LDA run on MoTa2Se4Te2 [P3m1, trigonal], -3.6% uniaxial strain along [11-20], other dimensions held finished: calculated band gap = 0.00 eV
LDA run on Sn4SrSe2S3 [Imm2, orthorhombic] (remark: doubtful: it includes the strain energy of another functional's geometry) finished: ΔH_f = -0.80 eV atom⁻¹
DD-r2SCANH run on CdZnTe2 [P-4m2, tetragonal], 4 + 4 superlattice finished: calculated band gap = 2.02 eV
mBEEF run on Ni2KSe2 [I4/mmm, tetragonal], at 12 GPa finished: V/N = 16.9 Å3/atom; vs expt.: Ni2KSe2 (I4/mmm) at ambient pressure: volume 20.49 Å³/atom (diffraction)